Calculations on a sheet of TiTe2 [P63mc] (3 layers) with HSE06+D3(BJ) (remark: doubtful) yield a work function Φ of 4.80 eV. As measured, TiTe2 (1T-CdI2 type, P-3m1) has a work function of 5.5 eV ((001) face, very-low-energy electron diffraction).
With N12-SX, we obtain for a (001) slab of IrPTe [P21/c, monoclinic] (9.1 Å film) (remark: doubtful: it includes the strain energy of another functional's geometry) a surface energy σ of 1.20 J/m^2.
With r2SCAN-L, we obtain for BaSrSnO4 [Cmcm] (remark: doubtful: it includes the strain energy of another functional's geometry) an E_mix (ref. Ba2SnO4 and Sr2SnO4, both I4/mmm) of 12.36 meV atom⁻¹.
With HSE06, we obtain for a (010) slab of CaSr5O6 [C2/m, monoclinic] (16.1 Å film) a mean distance to the closest neighbouring atom of 2.444 Å, a slab thickness between the outermost nuclei of 14.23 Å and a minimum nearest-neighbour distance of 2.280 Å.
With r²SCAN, we obtain for the (110) surface of Mg3ZnIn2 [P4/mmm] (6.7 Å film) a surface energy σ of 0.68 J/m^2.
With r²SCAN, we obtain for a (110) slab of IrZrScMg [F-43m, cubic] (18.8 Å film) (remark: doubtful: the cells may differ in a second way, such as a distortion that only some of them made, so their differences needn't come from the stated change) a work function Φ of 3.08 eV.
Calculations on a (10-10) slab of Zn2MgO3 [P-3m1, trigonal] (7.8 Å film) with GGA-PBEsol yield a surface energy σ of 2.04 J/m^2.
With GGA-PBEsol, we obtain for the (110) surface of HfZrTi2N4 [P4mm] (6.6 Å film) a N(E) within ~0.2 eV of EF of 0.366 states/eV per atom.
With HSE06, we obtain for the (100) surface of Y3PSb2 [I4/mmm] (10.5 Å film) (remark: doubtful: it includes the strain energy of another functional's geometry) a surface energy σ of 1.18 J/m^2.
Calculations on the (10-10) surface of FeCoSi [P-62m] (20.3 Å film) with HISS yield a total magnetic moment per atom of 1.26 μB per atom.
Calculations on ordered Zn0.75Hg0.25Se0.5Te0.5 [Cm, monoclinic] with PET-OMAD-S (machine-learned potential) yield a Hill-averaged shear modulus GH of 21.21 GPa, an E_Hill of 55.91 GPa, a Γ-point frequency of the computational cell's topmost phonon branch of 213.9 cm⁻¹, an E_mix (ref. Hg2SeTe and Zn2SeTe, both I-42m) of 7.496 meV atom⁻¹, a polycrystalline Poisson's ratio ν (Hill average) of 0.318 and a polycrystalline P-wave velocity of 3.542 km/s.
With r²SCAN, we obtain for a (100) slab of Nb4TaSi3 [I4/mcm, tetragonal] (10.0 Å film) a N(E) within ~0.2 eV of EF of 0.741 states/eV per atom.